Simulation summary

| Formula | Space group | Case | Theory | Remark | Result | lab value |
|---|---|---|---|---|---|---|
| monoclinic Ti3SiO8 | #10 | (001)-plane biaxial strain: -3.6% | PET-OMat-S (machine-learned potential) | - | strain energy 28.73 meV atom⁻¹; ⟨σ∥⟩ (tension positive) -12.81 GPa | - |
| NbS2 | - | two-dimensional structure, in-plane uniaxial ε = +3%, ⊥ shortest lattice translation | rSCAN | - | vacuum work function 6.29 eV | - |
| tetragonal ordered HgBr0.5I0.5 | #107 | (110)-plane biaxial strain: +2% | PBEsol | - | calculated lowest direct band-gap energy E_dir 2.124 eV | - |
| cubic SnHfO3 | #221 | - | TPSS | without LO-TO splitting | highest phonon wavenumber at q = 0 (without LO–TO splitting) 595 cm⁻¹ | - |
| tetragonal CoAl3 | #123 | +1.2% strain applied along the [100] axis | PBE | without LO-TO splitting | highest phonon wavenumber at q = 0 (without LO–TO splitting) 305 cm⁻¹ | - |
| monoclinic Co3Fe | #12 | - | EAM (force field) | without LO-TO splitting | highest phonon wavenumber at q = 0 (without LO–TO splitting) 307 cm⁻¹ | - |
| Sb3GaP4 | Cm | - | PBEsol | - | mass per unit volume 5.450 g/cm³; ⟨dNN⟩ 2.539 angstrom; unit cell dimension b 3.876 angstrom; c 6.732 angstrom; lattice angle β of the conventional cell 104.1 degrees; mean Sb-site bond distance (CN = 4) 2.690 angstrom | - |
| tetragonal MnCoPd | #107 | - | PBEsol | - | total magnetic moment per atom 0.00 μB/atom | - |
| monoclinic ordered ZrSe1.5S0.5 | #8 | (100)-plane biaxial strain: +0.5% | PBE+D3(BJ) | - | a 13.53 angstrom; unit cell dimension b 3.727 angstrom; c 6.444 angstrom; mass per unit volume 5.245 g/cm³; ⟨dNN⟩ 2.617 angstrom; shortest Zr–neighbor distance in the first coordination shell 2.554 angstrom | - |
| trigonal Cd2ZnTe3 | #164 | - | vdW-DF-cx | - | formation enthalpy -0.22 eV per atom | - |
| monoclinic Ge | #12 | under an applied pressure of 1.5 GPa | LDA | - | V/N 17.7 Å³ per atom | Ge (Fd-3m) at ambient pressure: volume = 22.63 Å³/atom (diffraction) |
| Zn3PbSn2P6 | P-4m2 | -1.2% biaxial strain in the (100) plane | PBE | doubtful: the gap is so narrow that the bands may be crossed or inverted | calculated Eg 0.04 eV | - |
| trigonal ordered MoS0.25Se1.75 | #156 | (0001)-plane biaxial strain: +1% | LDA | - | harmonic average of the effective mass of holes over crystal directions 0.926 m0 | - |
| Ga3P2As | P3m1 | +1.6% biaxial strain in the (0001) plane, other dimensions held | GW (G0W0 from PBE) | - | calculated Eg 1.56 eV | - |
| BaMgC2O6 | R-3c | - | PBEsol | - | harmonic average of the effective mass of holes over crystal directions 4.606 m0 | - |
| MoWSe6 | P4mm | - | PBE | - | formation enthalpy 0.10 eV per atom | - |
| tetragonal BAlN2 | #115 | (001)-plane biaxial strain: -1% | PBEsol | - | ε⊥ (normal to the (001) plane) 0.662 % | - |
| hexagonal K3Ag3Bi2 | #187 | - | PET-OMat-S (machine-learned potential) | - | single-crystal elastic constant C11 -29.98 GPa; single-crystal elastic constant C12 87.13 GPa; single-crystal elastic constant C13 9.02 GPa; single-crystal elastic constant C33 18.20 GPa; single-crystal elastic constant C44 -1.48 GPa | - |
| orthorhombic Ta2O5 | #59 | - | SevenNet-l3i5 (machine-learned potential) | - | V/N 14.2 Å³ per atom | Ta2O5 (Pmmm): volume = 12.73 Å³/atom (diffraction) |
| monoclinic ordered ZnS0.5Se0.5 | #8 | - | PBE | - | V/N 21.9 Å³ per atom | - |
| tetragonal ordered Cd0.5Hg0.5S | #123 | in the MgHgS2 lattice | PBE | without LO-TO splitting | highest phonon wavenumber at q = 0 (without LO–TO splitting) 261 cm⁻¹ | - |
| trigonal SnMoS2Se2 | #156 | +1.6% biaxial strain parallel to (0001), zero out-of-plane strain | WC | - | calculated Eg 0.00 eV | - |
| monoclinic Hf2TiVO8 | #10 | strained +4.5% in shear between [001] and [010] | SevenNet-0 (machine-learned potential) | - | strain energy 5.811 meV atom⁻¹; shear stress τ 3.588 GPa | - |
| tetragonal ThInTe | #129 | - | PBEsol | - | B0 75 GPa | - |
| trigonal Mg3Se2Te | #156 | (0001)-plane biaxial strain: -0.75% | PET-OMat-S (machine-learned potential) | - | V/N 29.1 Å³ per atom | - |
| tetragonal K3NbO8 | #121 | - | PBE | - | formation enthalpy -1.44 eV per atom | - |
| Fe7Ni | P-6m2 | -3% uniaxial strain along [0001], other dimensions held | EAM (force field) | - | strain energy 3.981 meV atom⁻¹; applied uniaxial stress (σ > 0 for tension) -4.518 GPa | - |
| Ba3Au2 | R-3 | at 1 GPa | PBEsol | - | V/N 34.5 Å³ per atom | - |
| trigonal ordered Sn0.25Si0.75O2 | #156 | - | PBE | - | harmonic average of the effective mass of holes over crystal directions 2.177 m0 | - |
| rhombohedral ScIn2AlO6 | #146 | +1% strain applied along the [0001] axis | PBEsol | - | strain energy 0.585 meV atom⁻¹; applied uniaxial stress (σ > 0 for tension) 1.993 GPa | - |
| WZ AlAs | - | - | LDA | - | V/N 22.4 Å³ per atom | AlAs (F-43m): volume = 22.67 Å³/atom (diffraction) |
| FeOCl-type TiNBr | - | (001)-plane biaxial strain: +0.75% | PET-OMAD-S+D3(BJ) (machine-learned potential) | without LO-TO splitting | highest phonon wavenumber at q = 0 (without LO–TO splitting) 623 cm⁻¹ | - |